{"formula": "rock-salt LaP", "experiment": "volume = 27.34 Å³/atom (diffraction)", "xc": "PBEsol", "atomic volume [Å^3/atom]": 27}
{"formula": "PdTe2", "sg": "P-3m1", "case": "+1.2% biaxial strain in the (0001) plane", "experiment": "PdTe2 (P-3m1): plasma energy = 4.5 eV (roughly, in the basal plane, at a low temperature, from the optical conductivity's spectral weight, on a single crystal); unstrained PdTe2 (P-3m1): plasma energy = 4.5 eV (in the basal plane, 10 K, infrared reflectivity)", "xc": "PBEsol", "D(E) averaged from about 0.2 eV below to about 0.2 eV above EF [states/eV per atom]": 0.482, "average Fermi velocity [10⁵ m/s]": 6.521, "Drude ħω_p (rms average over x, y and z) [eV]": 5.737, "intraband plasma energy for polarisation parallel to the basal plane [eV]": 5.963, "unscreened plasma frequency along c [eV]": 5.258, "⟨ρλ⟩ (orientational average) [10⁻¹⁶ Ω m²]": 12.48}
{"formula": "Cd2MgTe3", "sg": "I-4m2", "xc": "PBE+D3(BJ)", "average electron effective mass [m_e]": 0.11}
{"formula": "hcp Li", "sg": "P63/mmc", "xc": "PBEsol", "remark": "doubtful", "lowest ω_opt(Γ) (< 0 if imaginary) [cm-1]": 107.6}
{"formula": "Al2GaP2N", "sg": "Cm", "xc": "HSE06@PBE", "calculated direct band gap [eV]": 1.205}
{"formula": "Sn3Si5", "sg": "P-4m2", "xc": "LDA", "formation energy per atom [eV per atom]": 0.1}
{"formula": "Ru3NbTi2", "sg": "P4/mmm", "xc": "PBEsol", "bulk modulus B [GPa]": 242}
{"formula": "Ga2AlPSb2", "sg": "I-4m2", "case": "on the lattice of Ga2AlPAs2", "xc": "rSCAN", "calculated direct band gap [eV]": 0.630}